GaAl2As3 [Imm2] by PBE+D4 → V/N 23 Å³ per atom
NbW2 [Fmmm, orthorhombic] by PET-OMat-S (machine-learned potential) → V/N 17 Å³ per atom
TiS2 [I-42d, tetragonal] by PET-OMat-S (machine-learned potential) → V/N 27 Å³ per atom; vs expt.: TiS2 (C2/m): volume = 39.12 Å³/atom (diffraction)
NiAs-type SnCu [P63/mmc, hexagonal] by PBEsol → V/N 18 Å³ per atom; vs expt.: volume = 19.33 Å³/atom (diffraction)
WMo3SeTe7 [Pm, monoclinic] by PBE+D3(BJ) → V/N 24 Å³ per atom
Gadox (Gd2O2S) by PBE → V/N 17 Å³ per atom; vs expt.: volume = 17.15 Å³/atom (293 K, diffraction)
alpha-HGaO2 [Pnma, orthorhombic] by PBEsol → V/N 8 Å³ per atom; vs expt.: volume = 8.21 Å³/atom (303 K, diffraction)
TiW2NbO8 [Pmmm, orthorhombic] by rSCAN → V/N 11 Å³ per atom
SnSb [I-4m2, tetragonal] by PBEsol → V/N 28 Å³ per atom; vs expt.: SnSb (Fm-3m): volume = 28.79 Å³/atom (diffraction)
Th4O4SeS3 [I4mm, tetragonal] by SevenNet-0 (machine-learned potential) → V/N 18 Å³ per atom
NaLi3F4 [Pm-3m, cubic] by r2SCAN → V/N 9 Å³ per atom
NbWMoSi6 [Fmm2, orthorhombic] by PBEsol → V/N 14 Å³ per atom
paratellurite (TeO2) by PBEsol → V/N 14 Å³ per atom; vs expt.: volume = 14.66 Å³/atom (diffraction)
Co2PtNiAl4 [Amm2] by vdW-DF-C09 (remark: doubtful: it relaxed to a cell whose proportions differ from the given one's by over 8%) → V/N 12 Å³ per atom
TiZrGeSi3 [C222] by PET-MAD-S 1.6 (machine-learned potential) → V/N 16 Å³ per atom
Sr2ZrRuO6 [P4/mmm, tetragonal] by MACE-MPA-0 (machine-learned potential) → V/N 14 Å³ per atom
MgZnSe2 [P3m1, trigonal] by PET-MAD-S 1.6 (machine-learned potential) → V/N 25 Å³ per atom
PdCuSn2 [R3, rhombohedral] by PET-MAD-S 1.6 (machine-learned potential) → V/N 20 Å³ per atom
C [R-3m, rhombohedral] by vdW-DF-cx → V/N 9 Å³ per atom; vs expt.: C (Fd-3m): volume = 5.67 Å³/atom (293 K, diffraction)
HfTiTe4 [C2/m] by optB88-vdW → V/N 30 Å³ per atom
ScZnInO4 [R3m, rhombohedral] by r2SCAN → V/N 13 Å³ per atom
TiGeO4 [Cmmm] by PBE → V/N 10 Å³ per atom
ThTi2O6 [C2/m, monoclinic] by MACE-MPA-0 (machine-learned potential) → V/N 13 Å³ per atom; vs expt.: volume = 12.86 Å³/atom (diffraction)
L11 NiCu by MACE-MPA-0 (machine-learned potential) → V/N 11 Å³ per atom
Zn3GeO4 [R3m] by PBE → V/N 13 Å³ per atom
NbAl5 [P6322, hexagonal] by r2SCAN → V/N 16 Å³ per atom
CoWP [Pnma, orthorhombic] by PET-OMat-S (machine-learned potential) → V/N 12 Å³ per atom
Sc2InAl2N5 [C2/m] by SevenNet-l3i5 (machine-learned potential) → V/N 11 Å³ per atom
ZrTiSi4 [Amm2, orthorhombic] by MACE-MPA-0 (machine-learned potential) → V/N 16 Å³ per atom
SiCO4 [Cc, monoclinic] by MACE-MPA-0 (machine-learned potential) → V/N 11 Å³ per atom
ZnGeSn2O6 [R3, rhombohedral] by PBEsol → V/N 12 Å³ per atom
SiGe3N4O2 [P1, triclinic] by PBEsol → V/N 13 Å³ per atom